Within HSE06, Hf2Sc2O7 (No. 12) is found to have a wavenumber of the lowest-lying optical phonon at the Brillouin zone centre (negative if imaginary) of 47.10 cm⁻¹.
HgLiFrSe2 (No. 119) was studied in r2SCAN (remark: doubtful), where its total (electronic + ionic) dielectric constant equals 13.3.
SnIn2ZnN4 (No. 82) was studied in PBEsol (remark: without LO-TO splitting), where its ω_max(Γ) equals 606 cm⁻¹.
Within PET-OMat-S (machine-learned potential), MoHf3C2Si2 (No. 156) is found to have a formation enthalpy of -0.67 eV atom⁻¹.
SnC (No. 136) (uniaxial strain ∥ [001]: +1%) was studied in r²SCAN+D3(BJ)-ATM (remark: doubtful), where its average high-frequency dielectric constant equals 8.877 and its mean long-wavelength refractive index equals 2.979.
Within HSE06, HgPbMg2Te4 (No. 156) is found to have a theoretical band-gap energy of 1.28 eV.
vacancy-ordered double perovskite Rb2TiCl6 (Fm-3m) was studied in PET-MAD-S 1.6 (machine-learned potential), where its cell volume per atom equals 27.9 A^3/atom. When it is measured, the volume is 27.13 Å³/atom (diffraction).
Within r²SCANh, ordered Sc0.75Ga0.25N (No. 59) is found to have a theoretical E_g^dir of 1.520 eV.
Within MS2, CaCs2I4 (No. 139) (+0.8% (001) biaxial strain) is found to have a theoretical E_g^dir of 4.359 eV.
Within PET-OMat-S+D3(BJ) (machine-learned potential), Cd3Hg2Te5 (Imm2) is found to have a wavenumber of the lowest-lying optical phonon at the Brillouin zone centre (negative if imaginary) of 14.52 cm⁻¹, a mean phonon thermal conductivity κ_ph at a temperature of 300 K of 0.998 W m-1 K-1 and a mean κ_lat of the monoisotopic crystal at T = 300 K of 1.002 W m-1 K-1.
Within PBEsol, IrLa2Ba (No. 160) is found to have a formation enthalpy of -0.39 eV atom⁻¹.
Within r2SCAN, HgPb4STe4 (No. 160) is found to have a cell volume per atom of 31.7 A^3/atom.
lithium niobite (NbLiO2) (+2% (10-10) biaxial strain) was studied in r2SCAN, where its total (electronic + ionic) dielectric constant equals 16.7.
Pb5C4Ge (No. 119) (-0.5% (001) biaxial strain) was studied in PET-OMat-S (machine-learned potential), where its total energy per atom referenced to zero strain equals 0.326 meV per atom and its ⟨σ_∥⟩ (tension positive) equals -0.484 GPa.
CaCo2SiSb (I4mm) (-2.4% biaxial strain in the (001) plane) was studied in optB88-vdW, where its theoretical band-gap energy equals 0.00 eV.
Within PBEsol, ZnRb2GeTe4 (No. 121) is found to have a single-crystal elastic constant C13 of 8.14 GPa, a single-crystal elastic constant C33 of 52.25 GPa, a single-crystal elastic constant C44 of 6.87 GPa, a ν_H of 0.285, a polycrystalline longitudinal sound velocity of 2.488 km s⁻¹ and a polycrystalline transverse sound velocity of 1.363 km s⁻¹.
Within PBEsol, Ti2Ni (I4/mcm) is found to have a cell volume per atom of 14.4 A^3/atom. When Ti2Ni (Fd-3m) is measured, the volume is 14.94 Å³/atom (diffraction).
TiNaKF6 (No. 149) was studied in r2SCAN, where its wavenumber of the lowest-lying optical phonon at the Brillouin zone centre (negative if imaginary) equals 53.85 cm⁻¹, its average high-frequency dielectric constant equals 1.966, its mean long-wavelength refractive index equals 1.402 and its birefringence n_∥ − n_⊥ relative to the optic axis equals -0.019.
Within r2SCAN, ordered In1.5Al0.5Se3 (No. 146) (+1.5% (0001) biaxial strain) (remark: without LO-TO splitting) is found to have an ω_max(Γ) of 243 cm⁻¹.
In7P4As2Sb (R3m) was studied in PBEsol, where its bulk modulus equals 58 GPa.
FeLu2KSe6 (No. 148) was studied in PBEsol, where its cell volume per atom equals 26.0 A^3/atom.
Within r2SCAN, AlBNP (No. 25) (-3% (010) biaxial strain) is found to have a distance from aluminum to the furthest atom in its first coordination sphere of 1.908 Å and a (010) out-of-plane strain of 3.053 %.
MoVNb2 (No. 225) was studied in BEEF-vdW, where its wavenumber of the lowest-lying optical phonon at the Brillouin zone centre (negative if imaginary) equals 204.2 cm⁻¹.
ordered AlAs0.2Sb0.8 (No. 44) (at 1 gigapascals) was studied in r2SCAN, where its cell volume per atom equals 27.6 A^3/atom.